Computed values

rock salt PbSe by PBEsol => volume 28 A^3/atom [experimental value: volume = 28.45 Å³/atom (120 K, diffraction)]
C2 Ge1 Sn2 [R3m, rhombohedral] by rev-vdW-DF2 => volume 18 A^3/atom
Ca2 Cl2 O2 Zn1 [I4/mmm, tetragonal], at 10 GPa by PBEsol+D3 => volume 14 A^3/atom
O2 Ti1 [P3₁21, trigonal], -1% uniaxial strain along [0001] by PET-MAD-S 1.6+D3(BJ) (machine-learned potential) => volume 20 A^3/atom [experimental value: unstrained O2 Ti1 (P42/mnm): volume = 10.41 Å³/atom (diffraction)]
Co2 Cu4 Pd1 Pt1 [P4mm, tetragonal] by SevenNet-0 (machine-learned potential) => volume 13 A^3/atom
S2 Se1 Sn2 Te1 [P3m1, trigonal] by LDA => volume 24 A^3/atom
Bi1 La1 O6 Ti1 [P312, trigonal] by PBE => volume 15 A^3/atom
Er1 I6 K3 [Fm3̄m, cubic] by PET-OMat-S (machine-learned potential) => volume 51 A^3/atom
CaCl2-type CaBr₂ [Pnnm, orthorhombic], -1% uniaxial strain along [010] by PET-OMat-S (machine-learned potential) => volume 34 A^3/atom [experimental value: unstrained CaBr2 (Pnnm): volume = 32.74 Å³/atom (diffraction)]
O2 Sc2 Se1 [I4/mmm, tetragonal], at 3 GPa by WC => volume 14 A^3/atom
Bi1 Cu1 S3 [R3c, rhombohedral], at 6 GPa by PET-OMAD-S (machine-learned potential) => volume 17 A^3/atom
Ba3Ti2SnO9 [Pmm2] by PBEsol => volume 13 A^3/atom
Co6 Fe1 Pt7 [P4/mmm, tetragonal], -1.5% biaxial strain in the (001) plane by EAM (force field) => volume 13 A^3/atom
O2 Sn1 Sr1 [P4mm, tetragonal] by LDA => volume 16 A^3/atom
PdNiSi2 [Pmn21], -2% biaxial strain in the (100) plane by PET-MAD-S 1.6 (machine-learned potential) => volume 13 A^3/atom
ordered Ge₀.₅Si₀.₅O₂ [Cmmm, orthorhombic] by r2SCAN => volume 9 A^3/atom
Cr1 In1 O3 [Pna2₁, orthorhombic], +1.6% biaxial strain in the (100) plane by MACE-MPA-0 (machine-learned potential) => volume 11 A^3/atom
Ge2 Mg1 N4 Pb1 [Cm, monoclinic], at 5 GPa by PBE => volume 14 A^3/atom
BaSrTi2O6 [I4mm], -1.2% biaxial strain in the (001) plane by MACE-MPA-0 (machine-learned potential) => volume 13 A^3/atom
Ir1 Nb1 Pt1 Ta5 [Pmm2, orthorhombic], +1% biaxial strain in the (100) plane by r2SCAN => volume 17 A^3/atom
As1 Ba2 Br2 Cs1 [P6̄m2, hexagonal], +1.5% biaxial strain in the (0001) plane by PET-OMAD-S+D3(BJ) (machine-learned potential) => volume 39 A^3/atom
Hf1 O4 Sn1 [F4̄3m, cubic] by PBEsol => volume 29 A^3/atom
Ba1 Bi1 Na1 O6 Zr1 [F4̄3m, cubic] by PBEsol => volume 14 A^3/atom
Ag1 In1 [P3m1, trigonal], +1.6% uniaxial strain along [0001] by r2SCAN => volume 21 A^3/atom